Calculated properties

* GeS, two-dimensional crystal: CHGNet 0.3.0 (machine-learned potential) lowest optical phonon at the zone centre (negative if imaginary) 55.61 cm⁻¹
* Cd7ZnTe8 [P3m1]: PET-OMat-S (machine-learned potential) formation energy -0.45 eV per atom
* Cu2NBr [P-4m2, No. 115]: optB88-vdW calculated band gap 0.00 eV
* ZrTi2FeNi2 [P21/m], +1% biaxial strain in the (001) plane: PET-OMAD-S (machine-learned potential) volume 14.1 Å³ per atom
* CuBi [P63/mmc], +1.2% uniaxial strain along [1-100]: PBEsol lowest optical phonon at the zone centre (negative if imaginary) 63.01 cm⁻¹
* Zn2PbGeO6 [R3, No. 146]: PBE elastic constant C33 213.7 GPa, elastic constant C44 54.04 GPa, Poisson's ratio (Hill average) 0.313, longitudinal speed of sound in a polycrystal 5.631 km/s, transverse speed of sound in a polycrystal 2.939 km/s, elastic Debye temperature 433.6 K
* MgAl2HfO6 [P4/mmm]: PBE (remark: without LO-TO splitting) highest zone-center phonon 842 cm⁻¹
* Rb2PdCl4 [P4/mmm, No. 123], under biaxial strain of +2.4% in the (001) plane, other dimensions fixed: PBE calculated band gap 1.55 eV
* BaTi2HfO6 [R32, No. 155]: SevenNet-0 (machine-learned potential) lowest optical phonon at the zone centre (negative if imaginary) -188.3 cm⁻¹
* Ba2NbZrO6 [P4/mmm, No. 123]: PBEsol volume 14.2 Å³ per atom
* ZrSi3O8 [C2/m, No. 12]: LDA calculated smallest direct gap 2.928 eV
* In5AlN6 [P-4m2], +1.5% biaxial strain in the (001) plane: r²SCAN energy relative to the unstrained cell 2.939 meV/atom, mean in-plane stress, positive in tension 2.210 GPa
* double perovskite Cs2AgInF6: r²SCAN+D3(BJ)+SOC volume 18.3 Å³ per atom
* Bi2Te3, two-dimensional crystal: PET-MAD-S 1.6 (machine-learned potential) mean in-plane Young's modulus of the sheet 41.76 N/m
* NaCrSe2 [R-3m], +3% biaxial strain in the (0001) plane: LDA volume 20.0 Å³ per atom; vs experimental value: unstrained NaCrSe2 (R-3m): volume 20.34 Å³/atom (4 K, diffraction)
* Fe2Mn2Ni [I4mm, No. 107]: PET-OMat-S (machine-learned potential) (remark: not the ground state; without LO-TO splitting) highest zone-center phonon 258 cm⁻¹
* 8H-ZnS [P63mc, No. 186]: PBEsol lowest optical phonon at the zone centre (negative if imaginary) 33.24 cm⁻¹, mean electronic relative permittivity 6.084; vs experimental value: ZnS (F-43m): electronic permittivity 5.13
* Pb7S6Se [R3m, No. 160]: WC calculated smallest direct gap 1.259 eV
* ordered Sn0.25Ge0.5Si0.25O2 [P-1, No. 2], under biaxial strain of +2% in the (001) plane, other dimensions fixed: r²SCAN+rVV10 calculated band gap 2.09 eV
* ZrVC2 [P4/mmm]: MACE-MPA-0 (machine-learned potential) bulk modulus 244 GPa
* InBP2 [P-4m2, No. 115]: r²SCAN volume 17.8 Å³ per atom
* hcp Ru [P63/mmc, No. 194], biaxial ε∥ = +1.5%, (0001) plane: GFN1-xTB (tight binding) volume 14.4 Å³ per atom; vs experimental value: unstrained Ru (P63/mmc): volume 13.55 Å³/atom (diffraction)
* HfMgZn4 [Pmma, No. 51]: PBE volume 16.6 Å³ per atom
* In8P3NAs4 [R3m]: revPBE formation energy -0.14 eV per atom
* LiAg3Ir2O6 [C2/m, No. 12], -3% uniaxial strain parallel to [010]: HSE06 magnetic moment 0.17 μB per atom
* SbVS4 [P63/mmc, No. 194]: PBE+D3(BJ) magnetic moment 0.15 μB per atom
* Ga2InB3As6 [P3m1, No. 156], constrained to the Ga2InB3P6 lattice: rev-vdW-DF2 density of states within about 0.4 eV of the Fermi level 0.405 states/eV per atom
* Mo3SSe3Te2, two-dimensional crystal, under an in-plane biaxial strain of -0.5%: Stillinger-Weber (force field) energy relative to the unstrained cell 0.614 meV/atom, mean in-plane stress, positive in tension -0.610 N/m
* ordered Sn0.4Si0.6 [C2/m, No. 12], +2.4% shear, axes [001] and [010]: r²SCAN mean distance to the nearest neighbour 2.451 Å, shortest distance from Sn to its first shell of neighbours 2.565 Å, longest distance from Sn to its first shell of neighbours 2.798 Å
* ordered InTe0.5S0.5 [Ima2, No. 46]: r²SCAN formation energy -0.46 eV per atom
* YIn3O6 [R3, No. 146]: PBE electron effective mass 0.26 electron masses
* BaZnCO3F2 [P63/m], +3% biaxial strain in the (10-10) plane: PBEsol electron effective mass 0.53 electron masses